DFT results

We ran PBEsol+U on AlZn2AgO4 (space group I-42m) and found that its mean electron mass is 0.25 m_e. When MgCa3O4 (space group Cmmm) (+1.6% uniaxial strain along [001]) is calculated with PBEsol, the static permittivity is 20. As measured, MgCa3O4 (alloy, Fm-3m) has a static permittivity of 10 (film, 15 nm, capacitance-voltage). We ran optB88-vdW on silicon diselenide (space group C222) and found that its volume is 26 Å³/atom. Experimentally, SiSe2 (Ibam) has a volume of 28.25 Å³/atom (diffraction). We ran HSE06 on YCd2SbO6 (space group R3) (+0.75% shear strain between [0001] and [11-20]) and found that its calculated smallest direct gap is 3.535 eV, its energy relative to the unstrained cell is 0.174 meV/atom and its shear stress is 0.567 GPa.